DFT results

crystal & symmetry & case & measured & functional & remark & result \\
\hline
Rb$_{2}$PdO$_{2}$ & Cmc2$_{1}$ & Ba$_{Rb}$ (4-fold site), 1 in 12 & - & DFT-LDA & - & calculated largest energy gap near the Fermi level 0.872 eV; calculated occupied-unoccupied gap 0.000 eV \\
ordered Cd$_{0.25}$Zn$_{0.75}$Se & Pmm2 & Va$_{Zn}^{0}$ (site 1 of 2), 32-atom cell & Cd0.25Zn0.75Se (alloy, F-43m): band gap 2.46 eV (film, 15 K, photoluminescence) & r2SCAN+rVV10 & doubtful: the moment doesn't fit the electron count, so bands are partly filled on this k-mesh & calculated largest energy gap near the Fermi level 1.510 eV; calculated occupied-unoccupied gap 0.000 eV \\
β-CdC$_{2}$O$_{4}$ & - & - & - & DFT (PBEsol) & - & calculated largest energy gap near the Fermi level 3.259 eV; calculated occupied-unoccupied gap 3.259 eV \\
Ba$_{2}$HgAsSb & P$\bar{1}$ & Va$_{Ba}^{0}$ (3-fold site), 30-atom cell & - & HSE06 hybrid DFT & - & calculated largest energy gap near the Fermi level 0.663 eV; calculated occupied-unoccupied gap 0.000 eV \\
SrSi2-type BaSi$_{2}$ & - & Na$_{Si}$, 1 in 16 & undoped BaSi2 (orthorhombic BaSi2 type, Pnma): band gap 1.3 eV (300 K, indirect) & vdW-DF2 & - & calculated largest energy gap near the Fermi level 0.246 eV; calculated occupied-unoccupied gap 0.000 eV \\
ordered AgGaS$_{1.5}$Te$_{0.5}$ & C2 & As$_{S}$ (site 1 of 2), 1 in 12 & - & DFT-LDA & doubtful & calculated largest energy gap near the Fermi level 0.453 eV \\
Mg6SiO8 & Fm-3m & neutral Mg vacancy, 60-atom cell & - & HSE06 hybrid DFT & - & calculated largest energy gap near the Fermi level 5.850 eV; calculated occupied-unoccupied gap 0.303 eV; net magnetic moment of the simulation cell (spin only) 2 Bohr magnetons; max. atomic spin moment m$_{s}$ 0.350 Bohr magnetons \\
AgTl2CrCl6 & C2/m & Mg substituting for Tl, 1 in 8 & - & SCAN0 & doubtful & calculated largest energy gap near the Fermi level 1.895 eV; calculated occupied-unoccupied gap 1.895 eV \\
GaAl3PSb3 & Amm2 & Si substituting for P, 1 in 4 & - & TASK & - & calculated largest energy gap near the Fermi level 1.409 eV; calculated occupied-unoccupied gap 0.000 eV \\
Ga3Al2P2As3 & C2 & Sn substituting for Ga (next to 3 As and 1 P), 1 in 9 & - & HSE06 hybrid DFT & doubtful: the cell isn't fully relaxed & calculated largest energy gap near the Fermi level 2.007 eV; calculated occupied-unoccupied gap 0.000 eV \\
Mg4Pb4S7Se & C2/m & - & - & DFT (PBEsol) & - & calculated largest energy gap near the Fermi level 0.517 eV; calculated occupied-unoccupied gap 0.517 eV \\
MgB$_{7}$ & C2/m & Sn$_{Mg}$ (12-fold site), 1 in 8 & undoped MgB7 (Imma): band gap 1.9 eV (single crystal, UV-vis spectroscopy) & r2SCAN+rVV10 & - & calculated largest energy gap near the Fermi level 1.087 eV; calculated occupied-unoccupied gap 0.000 eV \\
Cd$_{5}$ZnS$_{3}$Se$_{3}$ & P3m1 & Va$_{Cd}^{0}$ (site 2 of 5), 36-atom cell & - & PBE0 & doubtful: the moment doesn't fit the electron count, so bands are partly filled on this k-mesh & calculated largest energy gap near the Fermi level 1.115 eV; calculated occupied-unoccupied gap 0.000 eV; net magnetic moment of the simulation cell (spin only) 1 Bohr magnetons; max. atomic spin moment m$_{s}$ 0.098 Bohr magnetons \\
ordered ZnS$_{0.8}$Te$_{0.2}$ & I$\bar{4}$ & - & - & r2SCAN meta-GGA & - & calculated largest energy gap near the Fermi level 2.368 eV; calculated occupied-unoccupied gap 2.368 eV \\
MgCdS2 & P3m1 & neutral Mg interstitial, 32-atom cell & - & r2SCAN0 & doubtful & calculated largest energy gap near the Fermi level 2.097 eV \\
Al$_{4}$CO$_{4}$ & Cmc2$_{1}$ & Nb$_{Al}$ (site 3 of 3), 12.5% Nb & - & HISS & doubtful & calculated largest energy gap near the Fermi level 2.297 eV \\
HgCoC4N4S4 & C2 & neutral Co interstitial, 28-atom cell & - & HISS & - & calculated largest energy gap near the Fermi level 1.828 eV; calculated occupied-unoccupied gap 1.828 eV; net magnetic moment of the simulation cell (spin only) 7 Bohr magnetons; max. atomic spin moment m$_{s}$ 2.592 Bohr magnetons \\
BSF & P2$_{1}$/m & Se$_{S}$, 1 in 16 & - & HSE06+D3(BJ) & - & calculated largest energy gap near the Fermi level 3.921 eV; calculated occupied-unoccupied gap 3.921 eV \\
K$_{2}$TeBr$_{4}$I$_{2}$ & I4/m & Se$_{Te}$, 1 in 4 & - & MS2 & - & calculated largest energy gap near the Fermi level 1.751 eV; calculated occupied-unoccupied gap 1.751 eV \\
rutile GeO2 & P42/mnm & - & band gap 4.68 eV (rutile) & HSE06 hybrid DFT & - & calculated largest energy gap near the Fermi level 3.776 eV; calculated occupied-unoccupied gap 3.776 eV \\
SrLa$_{2}$RuO$_{6}$ & R$\bar{3}$ & Li$_{i}^{0}$, 30-atom cell & - & HISS & - & calculated largest energy gap near the Fermi level 2.757 eV; calculated occupied-unoccupied gap 2.757 eV; net magnetic moment of the simulation cell (spin only) 5 Bohr magnetons; max. atomic spin moment m$_{s}$ 1.437 Bohr magnetons \\
ordered AlP$_{0.5}$As$_{0.25}$Sb$_{0.25}$ & P3m1 & As$_{Sb}^{0}$, 72-atom cell & - & HSE06 hybrid DFT & - & calculated largest energy gap near the Fermi level 1.224 eV; calculated occupied-unoccupied gap 1.224 eV \\
ordered SnS$_{1.2}$Se$_{0.8}$ & P3m1 & - & SnS1.2Se0.8 (alloy, P-3m1): optical gap 1.71 eV (300 K, piezoreflectance) & SOGGA & - & calculated largest energy gap near the Fermi level 0.590 eV; calculated occupied-unoccupied gap 0.590 eV \\
Cu$_{2}$ZnSnS$_{4}$ & I$\bar{4}$2m & - & - & MS-B86bl & doubtful & calculated largest energy gap near the Fermi level 0.301 eV \\